Simulation summary

At the DFT (r2SCAN) level, AsNbSbTa (Imm2) shows a volume of 19 Å³/atom.
At the hybrid DFT (HSE06) level, HfMo3Nb6Zr2 (Cmmm) shows a volume of 18 Å³/atom.
At the hybrid DFT (HSE06) level, Be2Ge2P3As (C2) shows a volume of 18 Å³/atom.
According to DFT (r2SCAN), WZ indium arsenide (uniaxial strain ε = +0.8% along [0001]) has a volume of 29 Å³/atom. In experiments on unstrained InAs (F-43m), the volume is 27.79 Å³/atom (diffraction).